Computed values

[DFT-r2SCAN] MgHgO2 (R-3m): theoretical density = 8.04 g cm⁻³, energy relative to the most stable decomposition products = -1 meV/atom, cohesive energy (E_coh) = 3.65 eV atom⁻¹
[DFT-HSE06] PbSb2O6-type calcium metaantimonate (No. 162): calculated E_g^dir = 5.24 eV, bandgap calculated with spin–orbit coupling (SOC) = 4.89 eV, theoretical density = 5.23 g cm⁻³, energy relative to the most stable decomposition products = -98 meV/atom; vs observed: band gap = 3.6 eV (layered structure)
[r²SCAN+rVV10] tetragonal Lu₄AsS₃ (No. 139): net spin moment = 0.00 μB/atom
[DFT-r2SCAN] orthorhombic Sr₃Cu₂Ge₃ (No. 62), elements: metals: lowest energy change on exchanging the positions of two dissimilar atoms = 0.38 eV
[DFT-r2SCAN] tetragonal PbB₂Se₄ (No. 97): net spin moment = 0.00 μB/atom
[DFT-r2SCAN] rhombohedral Fe₂Co₂Ge (No. 166): E_surf for the lowest-energy termination of the most easily formed face = 1.62 J/m^2
[r²SCAN+rVV10] monoclinic scandium disilicate(101) surface (No. 11): γ_surf = 1.28 J/m^2
[DFT-r2SCAN] trigonal Hf₁₅Ti₁₆CoAl₁₆ (No. 164): max. atomic moment = 1.87 μ_B, J_s = 0.00 T, magnitude of the spin polarisation of the Fermi-level density of states = 0.00 %, ferromagnetic stabilization energy relative to the lowest competing magnetic order = -29 meV per magnetic atom
[DFT-r2SCAN] monoclinic Cu₂CdSnSeS₃ (No. 8): average volume per atom = 22.0 Å³ per atom
[DFT-r2SCAN] rhombohedral Ba₂PrSbO₆ (No. 148): theoretical density = 6.57 g cm⁻³, energy relative to the most stable decomposition products = -82 meV/atom; vs observed: Ba2PrSbO6 (Fm-3m): density = 6.676 g/cm³
[DFT-r2SCAN] Zr11Os4 (Fm-3m): average volume per atom = 20.4 Å³ per atom
[DFT-HSE06] InTe3 (Im-3): calculated E_gap = 0.00 eV
[HSE06 with spin-orbit coupling where it matters, at 300 K] TlYTe4 (P4/nbm): density of states effective mass of holes calculated with the HSE06 hybrid functional = 0.70 m0
[r²SCAN+rVV10] K3Tl(TeO3)2 (P-3): net spin moment = 0.00 μB/atom
[r²SCAN+rVV10] rhombohedral BiSc(BO₃)₂ (No. 148): theoretical density = 5.46 g cm⁻³, energy relative to the most stable decomposition products = 3 meV/atom, cohesive energy (E_coh) = 6.33 eV atom⁻¹
[DFT-r2SCAN] orthorhombic FeIr₂(015) surface (No. 71): γ_surf = 2.36 J/m^2
[r²SCAN0] monoclinic Ba₂₄Sr₁₁MgO₃₆ (No. 6): formation energy per atom = -2.78 eV atom⁻¹
[DFT-r2SCAN] cubic Hf₇Pd₁₆CuSn₈ (No. 225): net spin moment = 0.00 μB/atom
[DFT-r2SCAN] monoclinic Nb₁₈VGa₁₁ (No. 5): net spin moment = 0.00 μB/atom
[DFT-HSE06] trigonal CoAs₂O₆ (No. 162): average volume per atom = 9.9 Å³ per atom
[DFT-HSE06] Ba2BiTaO6 (C2/m): calculated E_g^dir = 3.56 eV; vs observed: Ba2BiTaO6 (R-3): band gap = 3.2 eV (film, 40 nm, optical absorption)
[DFT-r2SCAN] Fe6CoGe (R3m): max. atomic moment = 2.86 μ_B, J_s = 2.13 T, magnitude of the spin polarisation of the Fermi-level density of states = 39 %, ferromagnetic stabilization energy relative to the lowest competing magnetic order = 45 meV per magnetic atom
[DFT-r2SCAN] tetragonal ScPd₂In₄ (No. 123): theoretical density = 8.33 g cm⁻³, energy relative to the most stable decomposition products = 19 meV/atom, cohesive energy (E_coh) = 3.69 eV atom⁻¹, N(E_F) = 0.37 per eV per atom
[the study of adsorption in HSE06+D4 (starting from r²SCAN+rVV10's structures)] anti-Ruddlesden-Popper Ca₄Sb₂O(110) surface (No. 139), slab: large (remark: at this coverage): adsorption energy of hydrogen from HSE06 with the D4 dispersion correction = 0.67 eV
[DFT-r2SCAN] trigonal Ti₆N (No. 162), O interstitial (Oᵢ): binding energy E_b of one inserted O atom = 6.14 eV, volume occupied by a single inserted O atom = 2.3 Å^3, net spin moment change of the simulation cell after inserting one oxygen atom = 0.00 μ_B
[DFT-r2SCAN] monoclinic Y₄HfN₅ (No. 12): theoretical density = 7.23 g cm⁻³, energy relative to the most stable decomposition products = 3 meV/atom, cohesive energy (E_coh) = 6.66 eV atom⁻¹, N(E_F) = 0.13 per eV per atom
[DFT-r2SCAN] Nb2WMo2 (Cmcm): net spin moment = 0.00 μB/atom
[r²SCANh] ordered inverse spinel zinc orthotitanate: calculated E_gap = 3.79 eV; vs observed: Zn2TiO4 (cubic inverse spinel, Fd-3m): optical gap = 3.56 eV (direct Tauc plot, phase assigned within multiphase powder, diffuse reflectance Tauc plot)
[DD-r²SCANH with spin-orbit coupling] tetragonal CuCd₂InSe₄ (No. 121): bandgap difference (lowest direct − fundamental, DD-r2SCANH) = 0.00 eV
[DFT-r2SCAN] orthorhombic YMgCo₂Ni₂ (No. 44): average volume per atom = 14.3 Å³ per atom
[DFT-r2SCAN] cubic Ca₂₄Hf₃IrO₃₂ (No. 221) (remark: the magnetic order is undecided): net spin moment = 0.02 μB/atom
[HSE06 with spin-orbit coupling where it matters, at 300 K] orthorhombic Sc₂TiO₅ (No. 63): density of states effective mass for electrons m_de with the HSE06 hybrid functional = 9.86 m0